[r2SCAN] trigonal GaPbIO6 (space group P312), biaxial ε_∥ = +0.5%, (0001) plane: lattice parameter a = 5.179 Å, unit-cell edge length c = 5.409 Å, mass per unit volume = 6.605 g/cm³, average nearest-neighbor distance = 1.978 Å, shortest Ga–neighbor distance in the first coordination shell = 1.991 Å, maximum distance from Ga to its first-shell neighbors = 1.991 Å
[HSE06] tetragonal CaCu2In (space group P4/mmm): calculated band gap E_g = 0.00 eV
[HISS] Ba2Ac2O4IBr (space group Amm2): calculated band gap E_g = 4.85 eV
[vdW-DF2] RbK2I3 (space group P-3m1): bulk modulus B_0 = 12 GPa
[HSE06] NaRuF6 (space group R-3), +0.5% biaxial strain in the (0001) plane (remark: doubtful: it relaxed to a cell whose proportions differ from the given one's by over 8%): volume per atom = 17.6 Å³ per atom
[rVV10] Ta2Si (space group P-3m1): lowest optical phonon frequency at Γ (imaginary shown as negative) = 111.6 cm-1
[r2SCAN+rVV10] Ag3Cu (space group I4/mmm): density of states within about 0.2 eV of the Fermi energy = 0.266 states/eV per atom, average Fermi velocity = 13.09 10⁵ m/s
[SevenNet-0 (machine-learned potential)] V4AlMo3 (space group Fmmm) (remark: without LO-TO splitting): top zone-centre optical mode = 281 cm-1
[r2SCAN] In3Ga4PAs6 (space group Cm): hole conductivity effective mass (directional harmonic mean) = 0.094 m₀
[HSE06] trigonal Ge5Si2C (space group P3m1): ΔE_f = 0.31 eV per atom
[v2-sregTM] Ga5NP3As (space group Imm2): CBM effective mass = 0.11 m₀
[r2SCAN+rVV10] monoclinic NiCu5 (space group C2/m): volume per atom = 11.1 Å³ per atom
[rev-vdW-DF2] ZnIn4As4S (space group R3m): volume per atom = 27.9 Å³ per atom
[PET-MAD-S 1.6 (machine-learned potential)] orthorhombic VMoP2 (space group Imm2): ΔE_f = -0.81 eV per atom
[r2SCAN] Ba2CuO2F (space group R-3m), +2% biaxial strain in the (0001) plane, other dimensions held: static k value = 13.7
[HSE06] tetragonal SrCaW2O8 (space group I-4) (remark: doubtful: it includes the strain energy of another functional's geometry): energy of mixing ΔE_mix (reference states: SrWO4 and CaWO4, both in space group I41/a) = 7.761 meV atom⁻¹
[PBEsol] Na2Li4AsSb (space group Pmm2): mass per unit volume = 2.769 g/cm³, average nearest-neighbor distance = 2.733 Å, lattice parameter a = 4.582 Å, lattice parameter b = 6.131 Å, unit-cell edge length c = 5.773 Å, mean distance d_avg of the 12 nearest atoms from the Na site = 3.204 Å
[r2SCAN] SrCaNBr (space group P-3m1), on the lattice of SrCaNI: static k value = 18.4
[WC] rock-salt InN (space group Fm-3m): density of states within about 0.4 eV of the Fermi energy = 0.147 states/eV per atom
[PBEsol] stannite Cu2CdSnTe4, +1.5% [100] uniaxial strain (remark: without LO-TO splitting): top zone-centre optical mode = 183 cm-1; vs experiment: unstrained Cu2CdSnTe4 (I-42m): highest zone-centre phonon = 196 cm⁻¹ (powder, Raman)
[DSH] hexagonal LaFBr2 (space group P63/mmc), +0.75% [11-20] uniaxial strain (remark: doubtful: the result may owe much to the strain of another method's geometry): calculated minimum direct band gap = 6.441 eV
[PBEsol] orthorhombic MnFe2Al3 (space group Cmmm): volume per atom = 12.4 Å³ per atom
[RS-DDH] wurtz-stannite Cu2ZnSiS4: calculated minimum direct band gap = 2.675 eV; vs experiment: smallest direct gap = 3.39 eV (wurtz-stannite, single crystal, E perpendicular to c, extrapolated to 0 K, piezoreflectance)
[CHGNet 0.3.0 (machine-learned potential)] orthorhombic LaYRu2Co2B4 (space group C222), +1.5% [100] uniaxial strain, lateral dimensions fixed: lowest optical phonon frequency at Γ (imaginary shown as negative) = 43.93 cm-1